First-principles data

[r²SCAN+rVV10] Pt2HfS3Se3 in P3m1, No. 156, Br at the S position (site 1 of 3), 1 out of 12 (remark: doubtful: the cell isn't fully relaxed): substitution energy = 0.95 eV
[SevenNet-l3i5 (machine-learned potential)] (11-20)-oriented GaCrNbC surface in P63mc, No. 186, t_film = 4.5 Å: surface energy γ = 2.09 J m⁻²
[DFT-LDA] Cd4SSeTe2 in I-42m, No. 121, As at the Se position, 1 out of 4 (remark: doubtful: the moment doesn't fit the electron count, so bands are partly filled on this k-mesh): computed energy gap between occupied and unoccupied states = 0.000 eV
[HSE06 hybrid DFT] Sn2Ir2Ba in Cmme, No. 67, Ga at the Sn position (4-fold site), 1 out of 12: substitution energy = 0.00 eV
[r2SCAN meta-GGA] Cu3Ti5 in Im-3m, No. 229 (remark: doubtful: the average over energy may be far from the value at the Fermi level itself, and can even change the other way): density of electronic states g(E) within roughly 0.4 eV on either side of the Fermi level = 1.511 states/eV per atom
[HISS] (010)-oriented RhMoP surface in Pnma, No. 62, t_film = 7.8 Å: work function Φ = 4.79 eV
[r²SCAN+D3(BJ)] VMo3S4Te4 in Pm, No. 6, I at the Te position (site 3 of 4), 1 out of 8: lattice constant a = 5.828 Å, length of lattice vector b = 3.355 Å, c = 13.01 Å, mean distance between the dopant and its 3 nearest neighbours = 2.748 Å, relative variation of the volume per atom = -0.694 %
[DFT-LDA] (100)-oriented PdSrP surface in I41md, No. 109, t_film = 8.4 Å: work function Φ = 2.85 eV
[TPSS] W3Ta5Nb in Imm2, No. 44: density of electronic states g(E) within roughly 0.4 eV on either side of the Fermi level = 0.953 states/eV per atom
[r2SCAN meta-GGA] AuRu3Ir4Ca4 in P2/m, No. 10: E_f = -0.31 eV per atom
[HISS] (110)-oriented ZrHf4C2N3 surface in I4mm, No. 107, t_film = 9.1 Å: computed energy band gap = 0.00 eV
[DFT (PBEsol)] Sn3Ag2Se8 in C2/m, No. 12: lowest zone-centre optic mode frequency (negative when imaginary) = 37.05 cm^-1
[r2SCAN meta-GGA] niobium ditelluride, In at the Nb position in a sheet, 1 out of 12: lattice constant a = 3.734 Å, thickness excluding van der Waals radii = 3.877 Å, mean distance between the dopant and its 6 nearest neighbours = 3.028 Å, per-atom area change ΔA/A_0 = 1.123 %
[r2SCAN meta-GGA] CoRhLa6 in R-3, No. 148: atomic volume = 33.9 A^3/atom
[HISS] InSnSb in P63mc, (11-20) surface, 8.5 Å film: work function Φ = 4.22 eV
[PET-OMat-S (machine-learned potential)] TiMo3 in Fm-3m: ΔE_mix vs. Im-3m Mo and Im-3m Ti = -135.7 meV/atom
[rev-vdW-DF2] (100)-oriented CuBaSi surface in P4/nmm, No. 129, t_film = 10.4 Å: work function Φ = 3.04 eV
[DFT (PBEsol)] Ta3Mo in P4/nmm, (100) surface, 9.7 Å film: density of electronic states g(E) within roughly 0.2 eV on either side of the Fermi level = 1.223 states/eV per atom
[vdW-DF2] ZnMgSSe in Cm, No. 8, Li at the Zn position (site 1 of 3), 1 out of 9: computed width of the largest electronic gap close to E_F = 2.291 eV, computed energy gap between occupied and unoccupied states = 0.000 eV
[r²SCAN+D3(BJ)] Ga4BAs4Sb in R3m, No. 160, neutral vacancy on the B sublattice, vs. pure elements, 40 atoms/cell: E_f = 0.22 eV
[HSE06 hybrid DFT] K2MgSnTe4 in I-42m, (100) surface, 8.6 Å film: CBM depth below vacuum = 3.77 eV
[DFT (PBEsol)] Pt3Pd13 in Amm2, neutral Pd vacancy (site 4 of 7), 32-atom cell: density of electronic states g(E) within roughly 0.4 eV on either side of the Fermi level = 1.639 states/eV per atom
[optB88-vdW] (110)-oriented Pd7V5 surface in C2/m, No. 12, t_film = 10.3 Å: density of electronic states g(E) within roughly 0.2 eV on either side of the Fermi level = 1.045 states/eV per atom
[optB88-vdW] PdAg in P-6m2, (11-20) surface, 7.0 Å film: density of electronic states g(E) within roughly 0.2 eV on either side of the Fermi level = 0.587 states/eV per atom
[HLE17] CuGd2RbS4 in Cmcm, No. 63: largest local magnetic moment (spin contribution) = 6.557 μB
[r2SCAN meta-GGA] Fe3Al4 in C2/m, neutral Fe vacancy (next to 8 Al and 4 Fe), 42-atom cell, Al-rich (remark: doubtful: it includes the strain energy of another functional's geometry): E_f = 1.34 eV
[HSE06 hybrid DFT] triclinic double perovskite strontium magnesium molybdate: computed width of the largest electronic gap close to E_F = 3.597 eV, computed energy gap between occupied and unoccupied states = 3.597 eV; vs experiment: optical gap = 2.7 eV (at room temperature, from the onset of optical absorption)
[r²SCAN+SOC] Zr2MgAs2 in P4/mbm, No. 127, W at the Zr position, 1 out of 12: density of electronic states g(E) within roughly 0.4 eV on either side of the Fermi level = 0.494 states/eV per atom
[r2SCAN meta-GGA] Sc3GeS2 in P-3m1, No. 164: lattice constant a = 3.761 Å, c = 9.260 Å, D_calc = 3.975 g cm⁻³, average nearest-neighbor distance ⟨d_NN⟩ = 2.648 Å, shortest interatomic contact = 2.630 Å
[DFT (PBEsol)] (100)-oriented Mo2TiZr3N6 surface in C2/m, No. 12, t_film = 15.5 Å: density of electronic states g(E) within roughly 0.2 eV on either side of the Fermi level = 0.625 states/eV per atom
[vdW-DF-C09] (101)-oriented lanthanum tantalate surface in I41/a, No. 88, t_film = 4.9 Å: computed energy band gap = 4.32 eV
[rVV10] Sb2Se2Te in R-3m, No. 166, W at the Sb position, 1 out of 14: computed energy gap between occupied and unoccupied states = 0.000 eV